| formula | space group | case | functional | volume per atom [Å³ per atom] | measured |
|---|---|---|---|---|---|
| CsHgSb | P6₃/mmc, no. 194 | - | PBE+D3(BJ) | 38.6 | - |
| C₃Ge₂Sn | Cm, no. 8 | - | PBEsol | 13.2 | - |
| GeHf2N4 | Pm | - | PBEsol | 14.7 | - |
| ordered In₀.₅Ga₀.₅N | Cm, no. 8 | - | SevenNet-l3i5 (machine-learned potential) | 13.8 | - |
| BaGa₂O₆Zr | R32, no. 155 | - | PBEsol | 11.6 | - |
| CoF₇HfK | Cmcm, no. 63 | - | PBE+U | 14.5 | - |
| Hf₃N₈Si₃ | P6̄, no. 174 | - | PBEsol | 13.4 | - |
| copper cobalt tin sulfide | Fmm2, no. 42 | +3% uniaxial strain parallel to [010] | r²SCAN | 19.6 | unstrained Cu2CoSnS4 (I-42m): volume = 19.63 Å³/atom (diffraction) |
| Li₃Se₂Tl | Cmme, no. 67 | - | PBEsol | 30.9 | - |
| alpha-cristobalite silica | - | -0.75% (001) biaxial strain | non-SCC DFTB (tight binding) | 13.3 | unstrained SiO2 (P41212): volume = 14.36 Å³/atom (301 K, diffraction) |
| Se₄SiZr | P4̄m2, no. 115 | 0.5 GPa | PBEsol | 22.1 | - |
| Co2Si | P63/mmc | - | r²SCAN | 10.3 | Co2Si (Pnma): volume = 10.89 Å³/atom (diffraction) |
| CoMg2 | P-3m1 | - | PET-OMat-S (machine-learned potential) | 17.1 | - |
| Pt2Si | P63/mmc | - | r²SCAN | 15.0 | Pt2Si (I4/mmm): volume = 15.49 Å³/atom (diffraction) |
| aluminum niobate | Imm2, no. 44 | +3% (001) biaxial strain | PBE | 17.2 | - |
| Zn4SSe2Te | Pmm2 | -2% uniaxial strain along [100] | PBEsol | 22.6 | - |
| molybdenum | Fm3̄m, no. 225 | - | SCAN | 15.8 | Mo (Im-3m): volume = 15.59 Å³/atom (diffraction) |
| W3NbSi8 | P2/m | - | PET-OMAD-S (machine-learned potential) | 13.6 | - |
| In₃La | Pm3̄m, no. 221 | - | CHGNet 0.3.0 (machine-learned potential) | 27.5 | - |
| hydrogen chloride | Cmc2₁, no. 36 | - | PET-MAD-S 1.6+D3(BJ) (machine-learned potential) | 18.3 | volume = 19.77 Å³/atom (diffraction) |
| Hg₂Mg₂SeTe₃ | Fmm2, no. 42 | - | r²SCAN | 32.8 | - |
| gray tin (tin) | - | 1 GPa | GFN1-xTB (tight binding) | 33.9 | Sn (Fd-3m) at ambient pressure: volume = 34.19 Å³/atom (diffraction) |
| TiSiC2 | P63mc | -3% uniaxial strain along [1-100] | PBE | 11.7 | - |
| Au₂Sc | I4/mmm, no. 139 | - | PBEsol | 17.8 | - |
| Li2BiNbO6 | Fm-3m | - | PBEsol | 12.9 | - |
| Ba₂O₆SnTi | P4/mmm, no. 123 | +1.5% (001) biaxial strain | rigid-ion Morse (force field) | 13.6 | - |
| tetragonal magnesium fluoride | - | +0.5% (001) biaxial strain | PBE+D3(BJ) | 11.2 | unstrained MgF2 (P42/mnm): volume = 10.73 Å³/atom (diffraction) |
| MnFeCo3Ni3 | R-3m | +0.8% biaxial strain in the (0001) plane | PBEsol | 10.7 | - |
| ScGaAl2S6 | R3 | - | PBEsol | 18.2 | - |
| HfO₆SnSr₂ | I4/m, no. 87 | +2% uniaxial strain parallel to [110] | WC | 13.6 | - |
| wurtzite gallium nitride | - | +1.5% (0001) biaxial strain | PET-OMat-S (machine-learned potential) | 12.0 | unstrained GaN (P63mc): volume = 11.52 Å³/atom (diffraction) |
| NaSSbTe | Pmm2, no. 25 | - | CHGNet 0.3.0 (machine-learned potential) | 28.0 | - |